DFT results

Sc₂AlGaO₆ in No. 8, (010) in-plane biaxial strain of -1.2% / optB88-vdW / computed VBM–CBM gap: 2.83 eV
Ga3B3N5As in Cm, +1.6% uniaxial strain along [100] / DFT (PBE) / computed VBM–CBM gap: 0.31 eV
Ba2ZrTiO6 in Fm-3m / WC / computed VBM–CBM gap: 2.29 eV [experiment: Ba2ZrTiO6 (alloy, Pm-3m): band gap = 3.3 eV (diffuse reflectance)]
AgO₂ in No. 63 / r²SCAN+rVV10 / computed VBM–CBM gap: 0.00 eV